First-principles data

When alpha-Ga2O3 (space group R-3c) is calculated with DFT-PBEsol, the E_f is -1.93 eV/atom. As measured, Ga2O3 (β, monoclinic, C2/m) has a formation enthalpy of -1089.1 kJ/mol.

We ran DFT-PBEsol on Sc3AlGaN5 (space group Cmcm) (remark: doubtful: it includes the strain energy of another functional's geometry) and found that its E_f is -1.46 eV/atom.

When rhombohedral TaAsBr (space group R3m) is calculated with PBE+D3(BJ), the E_f is -0.40 eV/atom.

When hexagonal Pb3Si3N8 (space group P-6) is calculated with revPBE (remark: doubtful: it includes the strain energy of another functional's geometry), the E_f is 0.34 eV/atom.

When SnGe2SeTe2 (space group P3m1) is calculated with DFT (LDA), the E_f is -0.17 eV/atom.

We ran DFT (LDA) on L12 MgAg3 (space group Pm-3m) (remark: doubtful: it includes the strain energy of another functional's geometry) and found that its E_f is -0.18 eV/atom.

When trigonal FeCoNi (space group P3m1) is calculated with DFT-PBE, the E_f is 0.02 eV/atom.

We ran DFT (LDA) on hexagonal ZrMoN2 (space group P-6m2) (remark: doubtful: it includes the strain energy of another functional's geometry) and found that its E_f is -1.33 eV/atom.

When hexagonal WMoSe2Te2 (space group P-6m2) is calculated with DFT-r2SCAN (remark: doubtful: it includes the strain energy of another functional's geometry), the E_f is -0.40 eV/atom.

We ran MACE-MPA-0 (machine-learned potential) on CuGaOS (space group P3m1) and found that its E_f is -0.80 eV/atom.

We ran PET-OMat-S (machine-learned potential) on Na3SbSe3S (space group R3m) and found that its E_f is -0.74 eV/atom.

When ZrP2 (space group Pnma) is calculated with DFT-PBE (remark: doubtful: it includes the strain energy of another functional's geometry), the E_f is -1.03 eV/atom.

When rhombohedral BaHgO2 (space group R-3m) is calculated with SevenNet-l3i5 (machine-learned potential), the E_f is -1.63 eV/atom.

When K2TaNbO6 (space group Fm-3m) is calculated with DFT-PBEsol, the E_f is -2.68 eV/atom.

When monoclinic ordered Sn0.5Ge0.5Se2 (space group P2/m) is calculated with DFT (LDA) (remark: doubtful: it includes the strain energy of another functional's geometry), the E_f is -0.21 eV/atom.

We ran DFT-PBEsol on tetragonal NiCu (space group P4/nmm) and found that its E_f is 0.02 eV/atom.

When monoclinic ordered Hg0.375Zn0.625Se (space group Pm) is calculated with DFT-PBE, the E_f is -0.49 eV/atom.

When a freestanding sheet of BiSbSe2Te is calculated with DFT-PBE, the E_f is -0.25 eV/atom.

We ran DFT-PBEsol on MoPt2-type VPt2 (space group Immm) (remark: doubtful: it includes the strain energy of another functional's geometry) and found that its E_f is -0.55 eV/atom. Experiment gives it a formation enthalpy of -111.6 kJ/mol (direct synthesis calorimetry at 1473 K).

When LiLa2TaO6 (space group P21/c) is calculated with DFT-PBE (remark: doubtful: it includes the strain energy of another functional's geometry), the E_f is -3.09 eV/atom.

When hexagonal Au2CdInSn (space group P-6m2) is calculated with DFT-PBEsol, the E_f is -0.19 eV/atom.

When monoclinic TeCrO6 (space group Pm) is calculated with DFT-r2SCAN (remark: doubtful: it includes the strain energy of another functional's geometry), the E_f is -1.10 eV/atom.

We ran MACE-MPA-0 (machine-learned potential) on hexagonal TaVN2 (space group P-6) and found that its E_f is -0.96 eV/atom.

When CuO (space group P63mc) is calculated with DFT-PBEsol (remark: doubtful), the E_f is -0.48 eV/atom. Experiment gives CuO (tenorite, C2/c) a formation enthalpy of -156.1 kJ/mol (298.15 K).